| formula | symmetry | system | experiment | functional | remark | result |
|---|---|---|---|---|---|---|
| C16 Al2Cu(101) | - | 9.5 Å thick layer | - | PBE | - | average nearest-neighbor distance 2.518 angstrom; film thickness (nucleus to nucleus) 8.223 angstrom; shortest interatomic contact 2.459 angstrom |
| YAl4N5 | R-3m | - | - | PBEsol | - | a 2.990 angstrom; unit-cell parameter c 36.64 angstrom |
| ordered CsBr0.5Cl0.5(11-20) | R-3m, rhombohedral | 7.5 Å thick layer | - | HSE06@PBE | - | computed minimum direct band gap 4.862 eV |
| ordered Rb0.5K0.5AlF4 | Cmmm, orthorhombic | neutral F vacancy defect (site 3 of 3), calculated in a cell of 24 atoms | - | PBEsol | - | computed largest energy gap near the Fermi level 4.687 eV; computed energy of the lowest unoccupied state relative to the highest occupied state 0.943 eV |
| MnCo3(110) | Pmmm, orthorhombic | 8.1 Å thick layer | - | vdW-DF | doubtful: it includes the strain energy of another functional's geometry | γ_surf 1.97 J/m^2 |
| AgTeSe2 | I4/mmm, tetragonal | - | - | r2SCAN+D4 | - | V/N 23.1 Å^3/atom |
| BAs | - | neutral As-on-B antisite defect in a sheet, calculated in a cell of 32 atoms | - | PBEsol | doubtful | ionization energy 5.28 eV |
| Rb2MnS2 | Ibam | neutral S vacancy, 30-atom cell | - | r2SCAN | not the ground state | computed largest energy gap near the Fermi level 0.897 eV; computed energy of the lowest unoccupied state relative to the highest occupied state 0.897 eV |
| HfSnZr2O8 | - | two-dimensional crystal | - | r2SCAN | doubtful: it includes the strain energy of another functional's geometry | mixing enthalpy ΔH_mix with respect to HfZrO4 and SnZrO4 in the same 2D structure 14.09 meV atom⁻¹ |
| Ir2PtPdSi4 | Pm, monoclinic | neutral Pt-on-Pd antisite defect, calculated in a cell of 32 atoms | - | PBEsol | - | average outward relaxation of the first-neighbor shell around the defect 0.007 angstrom; largest displacement of a host atom 0.026 angstrom |
| SrHBr | P4/nmm, tetragonal | - | a = 4.226 Å (powder, Guinier X-ray diffraction) | r2SCAN | - | a 4.228 angstrom; unit-cell parameter c 7.326 angstrom |
| C15 TaV2 | - | neutral Ta vacancy defect, 24-atom supercell, Ta-rich conditions | - | r2SCAN | - | formation enthalpy 5.79 eV |
| Hf4CN | Cmmm | (010) surface, 15.1 Å film | - | PBEsol | - | average nearest-neighbor distance 2.217 angstrom; film thickness (nucleus to nucleus) 14.14 angstrom; shortest interatomic contact 2.177 angstrom |
| FeMoSi2(100) | P21, monoclinic | 13.9 Å thick layer | - | PBEsol | - | average nearest-neighbor distance 2.337 angstrom; film thickness (nucleus to nucleus) 12.80 angstrom; shortest interatomic contact 2.252 angstrom |
| CoSbS | P213, cubic | P substitutional on S, sublattice concentration 1/8 | - | PET-OMat-S (machine-learned potential) | - | energy of substitution 0.37 eV |
| ordered GaP0.8As0.2(11-20) | R3m, rhombohedral | 3.9 Å thick layer | - | PBE+D3 | doubtful: it includes the strain energy of another functional's geometry | γ_surf 0.74 J/m^2 |
| CoCuAl2(110) | P4/mmm, tetragonal | 8.2 Å thick layer | - | PBEsol | - | electronic density of states near the Fermi level (within about 0.2 eV) 0.521 states/eV per atom; spin polarization around the Fermi energy -10.12 %; maximum local spin moment 0.448 μ_B |
| ZrCoH3(010) | Cmcm, orthorhombic | 5.1 Å thick layer | - | PBEsol | doubtful | electronic density of states near the Fermi level (within about 0.2 eV) 0.354 states/eV per atom |
| PdNiSi2(010) | Pmc21, orthorhombic | 11.9 Å thick layer | - | AM05 | doubtful: it includes the strain energy of another functional's geometry | γ_surf 2.05 J/m^2 |
| BiSbS3 | Cm | sheet, 2 layers | - | PBE+D3(BJ) | - | E_vac − E_CBM 5.14 eV |
| RhNiAl2 | P4/mmm, tetragonal | - | - | PBE | - | bulk modulus K 176 GPa |
| ordered W0.5Mo0.5S2 | Cm, monoclinic | - | - | PBE+D3(BJ) | - | V/N 17.3 Å^3/atom |
| TaW3(0001) | R-3m, rhombohedral | 4.6 Å thick layer | - | PBE | - | electronic density of states near the Fermi level (within about 0.2 eV) 1.137 states/eV per atom |
| ordered InBr0.25Cl0.25I0.5 | Cm, monoclinic | - | - | PBE | - | me* 0.19 m₀ |